Simulation summary

SnGe9Si6 (space group P3m1); DFT-PBE; average volume per atom 23.1 Å3/atom
Mo10Ge3Si3 (space group Fmm2), uniaxially strained by -1.2% along [100]; PET-OMat-S (machine-learned potential); average volume per atom 14.7 Å3/atom
Ba2ZrPbO6 (space group P4/mmm), uniaxially strained by +2% along [001]; SevenNet-0 (machine-learned potential); average volume per atom 16.1 Å3/atom
RhSi (space group P2_1/c), biaxial ε_∥ = -2.25%, (001) plane; DFT-PBE; average volume per atom 13.2 Å3/atom [measured: unstrained RhSi (P21/c): volume 13.04 Å³/atom (diffraction)]
TiSi2O6 (space group C222), -1% biaxial strain in the (001) plane; CHGNet 0.3.0 (machine-learned potential); average volume per atom 15.9 Å3/atom
phosgenite-type Pb2CO3Br2, pressure: 7.5 GPa; PET-MAD-S 1.6 (machine-learned potential); average volume per atom 17.6 Å3/atom [measured: Pb2CO3Br2 (P4/mbm) at ambient pressure: volume 19.67 Å³/atom (diffraction)]
ZrMoS4 (space group P2/m), pressure: 8 GPa; optB88-vdW; average volume per atom 17.6 Å3/atom
TiWAs2 (space group Imm2), biaxial ε_∥ = -0.5%, (010) plane; DFT-PBEsol; average volume per atom 16.0 Å3/atom
C49-TiSi2, uniaxially strained by -1% along [010]; PET-OMat-S (machine-learned potential); average volume per atom 14.3 Å3/atom [measured: unstrained TiSi2 (Fddd): volume 14.14 Å³/atom (diffraction)]
Al3NPSb (space group Cm), uniaxially strained by +0.5% along [100]; PET-MAD-S 1.6 (machine-learned potential); average volume per atom 18.5 Å3/atom
Mo6NiTe8 (space group R-3); SevenNet-l3i5 (machine-learned potential); average volume per atom 23.3 Å3/atom
Zn8S7Se (space group P3m1); SevenNet-l3i5 (machine-learned potential); average volume per atom 20.7 Å3/atom